According to r2SCAN, CuAgSr2Se2F2 (P-4m2) (remark: has imaginary modes; without LO-TO splitting) has a maximum zone-center phonon frequency (no LO-TO splitting) of 294 cm⁻¹.
At the r2SCAN level, CaCu3Ga2Sb2O12 (Pn-3) (remark: without LO-TO splitting) shows a maximum zone-center phonon frequency (no LO-TO splitting) of 724 cm⁻¹.
At the r2SCAN level, OsNa4H6 (R-3c) (remark: without LO-TO splitting) shows a maximum zone-center phonon frequency (no LO-TO splitting) of 1817 cm⁻¹.
At the r2SCAN level, LiLa4CuO8 (Cmmm) (remark: without LO-TO splitting) shows a maximum zone-center phonon frequency (no LO-TO splitting) of 701 cm⁻¹. In the lab, La2Li0.5Cu0.5O4 (alloy, I4/mmm) shows a highest zone-centre phonon of 710 cm⁻¹ (infrared transmission of powder in KBr).